DFT results

Q: What does DFT-HSE06 give for BaZn(CO3)F2 (space group P63/m)?
A: The mean atomic volume is 13 Å³ per atom.
As measured, BaZn(CO3)F2 (P63/m) has a volume of 12.56 Å³/atom (diffraction).

Task: estimate the DFT-r2SCAN result for ordered Mg0.25Hg0.75As4 (space group P-1) (temperature: 600, carriers: electrons, doping: 19).
Answer: electron drift mobility along the second-best axis at T = 600 K from AMSET 43 cm²/(V s), fraction of electron scattering due to polar phonons in the pure crystal at 600 K 92 %, inverse electron lifetime due to polar phonons in the impurity-free crystal at 600 K 78.1 per ps, AMSET carrier mobility at an n-type doping level of 10¹⁹ cm⁻³ and T = 600 K 47 cm²/(V s), electrical conductivity at an electron concentration of 10¹⁹ cm⁻³ and 600 K (AMSET) 76 S/cm and n-type PF_max at 600 K (AMSET, best axis) 48.1 μW/(cm K²)

Task: estimate the DFT-PBEsol result for Cu3Si (space group I4/mmm).
Answer: density 7.90 g/cm3, energy relative to competing phases 21 meV atom⁻¹ and total density of states (TDOS) at E_F 0.24 per eV per atom

Task: estimate the AMSET without the carriers' screening of phonons (r²SCAN's bands fitted to HSE06's, with spin-orbit coupling) result for Cu2AuTaTe4 (space group P-42m) (temperature: 900, bands: hse06, carriers: electrons, doping: 19).
Answer: Seebeck coefficient calculated with AMSET at 900 K and an electron concentration of 10¹⁹ cm⁻³ -486 uV/K, AMSET-calculated power factor (PF) at 900 K, maximised over electron concentration 25.0 μW/(cm K²), n-type PF_max at 900 K (AMSET, best axis) 32.0 μW/(cm K²), n-type power factor anisotropy at 900 K (AMSET, best-axis peak over worst-axis value at the same doping) 2.9 and ZT at optimal n-type doping (T = 900 K, assumed κ_L) 1.25

Q: What does DFT-r2SCAN give for Mg2Cu3Al8Ge2 (space group I4/mmm) (spin-orbit: if heavy)?
A: The phonon-limited resistivity along the most conductive direction at 300 K is 17.92 uOhm cm, the ratio of the resistivity along the least conductive direction to that along the most conductive is 4.26, the Ziman resistivity ρ_e-ph at T = 77 K (r²SCAN plus SOC correction, if any) is 3.48 uOhm cm, the (1/ρ)(dρ/dT) of the phonon-limited resistivity at 300 K in r2SCAN with any SOC correction is 0.375 % per K, the Drude momentum relaxation time of electrons at 300 K in r2SCAN, with any spin-orbit coupling correction included is 12.3 fs and the Drude plasma frequency from r2SCAN, SOC-corrected where applicable is 4.07 eV.

Task: estimate the r²SCANh result for Cs2FeO4 (space group Pnma).
Answer: calculated smallest valence-to-conduction band separation at the same k-point 3.11 eV, density 4.38 g/cm3 and energy relative to competing phases -30 meV atom⁻¹

Q: What does r²SCAN+U give for NbV3O8 (space group Cm)?
A: The calculated band gap E_g is 1.1 eV.

Q: What does DFT-r2SCAN give for ZnO (space group P63mc)?
A: The mean atomic volume is 12 Å³ per atom.

Q: What does DFT-PBEsol give for LiTiVN3 (space group Imm2)?
A: The E_f is -1.3 eV/atom.

Task: estimate the DFT-r2SCAN result for Ti2BeB3 (space group Imm2).
Answer: intrinsic resistivity at 300 K 9 uOhm cm

Q: What does DFT-r2SCAN give for PrNiGe (space group Pnma)?
A: The E_f is -0.7 eV/atom.

Q: What does derived from AMSET without the carriers' screening of phonons (r²SCAN's bands fitted to HSE06's, with spin-orbit coupling), and from the phonons' Boltzmann equation (r²SCAN+rVV10) give for CsInSb4 (space group Pnma) (temperature: 300)?
A: The n-type zT_max at 600 K with κ_lat extrapolated from 300 K is 0.86.

Task: estimate the PBEsol, with the gap widened to HSE06's result for zinc-blende AlP (space group F-43m).
Answer: electronic dielectric constant with a scissor shift to the HSE06 band gap 7.3 and static relative permittivity ε_r with the bandgap opened to match HSE06 9.5

Task: estimate the DFT-HSE06 result for Lu3Sc2Al3O12 garnet.
Answer: calculated band gap E_g 6.4 eV

Q: What does an independent-particle absorption spectrum (r²SCAN+U, shifted to HSE06's gap) give for Ni3GeO6 (space group R3) (gap: HSE06, wavelength: 589, thickness: 500)?
A: The calculated optical absorption edge minus bandgap is 0.07 eV, the 589 nm refractive index is 3.43 and the birefringence Δn at 589 nm is 0.262.

Task: estimate the DFT-r2SCAN result for Ra3(PO4)2 (space group R-3m).
Answer: density 6.99 g/cm3, energy relative to competing phases -153 meV atom⁻¹ and cohesion energy 5.66 eV/atom

Task: estimate the DFT-r2SCAN result for the (110) surface plane of FeAl (space group P4/mmm).
Answer: E_vac − E_F 4.5 eV

Task: estimate the r²SCAN+U result for Ag2NiV2O7 (space group C2/c).
Answer: E_f -1.6 eV/atom

Task: estimate the PBEsol with the coupling to phonons result for CuBe (space group P2_13).
Answer: electronic specific heat coefficient γ 2.37 mJ/(mol K²)

Task: estimate the r²SCAN+rVV10 result for NaCaIn4N4 (space group P2/m).
Answer: E_f -0.3 eV/atom

Task: estimate the DFT-r2SCAN result for Na4WO5 (space group P-1).
Answer: mean atomic volume 12 Å³ per atom

Q: What does DFT-HSE06 give for YInTe2 (space group R-3m)?
A: The calculated smallest valence-to-conduction band separation at the same k-point is 1.24 eV.

Q: What does DFT-r2SCAN give for CdInPS (space group P3m1) (temperature: 300)?
A: The κ_L along the highest-κ direction at 300 K (r2SCAN, BTE) is 20.15 W/mK, the isotope-pure κ_ph at T = 300 K, averaged over directions (BTE, r2SCAN) is 20.52 W/mK, the r2SCAN BTE 4ph share of heat-carrying phonon scattering at T = 300 K is 23.4 %, the mean free path above which phonons carry half of the heat at 300 K (Boltzmann transport, r²SCAN) is 258.7 nm, the κ_L along a at 300 K (BTE, r2SCAN) is 20.15 W/mK and the r2SCAN lattice thermal conductivity κ_L in the b direction at 300 K from the phonon Boltzmann equation is 20.15 W/mK.

Task: estimate the r²SCAN+D4 result for orthorhombic GeS.
Answer: density 4.14 g/cm3
Experimentally, it has a density of 4.24 g/cm³ (single crystal, 298 K).

Task: estimate the HSE06+D3 result for CsZnInAs2 (space group P42/mmc).
Answer: mean atomic volume 27 Å³ per atom

Q: What does DFT-r2SCAN give for Cu6InB6Se6 (space group P-1)?
A: The mean atomic volume is 16 Å³ per atom.

Task: estimate the DFT-r2SCAN result for the (10-10) surface of wurtzite GaN (space group P63mc).
Answer: E_surf 1.9 J m-2

Task: estimate the derived from AMSET without the carriers' screening of phonons (r²SCAN's bands fitted to HSE06's, with spin-orbit coupling), and from the phonons' Boltzmann equation (r²SCAN) result for Li3Zr4Ni4In3Pb (space group R3m) (temperature: 300, bands: hse06, carriers: electrons, doping: 19).
Answer: peak dimensionless figure of merit for electron carriers at 300 K with the calculated phonon thermal conductivity κ_ph 0.19

Q: What does r²SCAN+U give for the (110) surface of Ni3V2O8 (space group Cmce)?
A: The ionisation energy is 7.5 eV.

Task: estimate the DFT-r2SCAN result for the (11-1) surface plane of NiV2O6 (space group P2_1/c).
Answer: ionisation energy 7.3 eV

Q: What does DFT-HSE06 give for MgGaON (space group Pca2_1)?
A: The total magnetic moment per atom is 0.0 μ_B/atom.

Q: What does DFT-HSE06 give for HfGeTe4 (space group Cmc2_1)?
A: The calculated smallest valence-to-conduction band separation at the same k-point is 0.76 eV.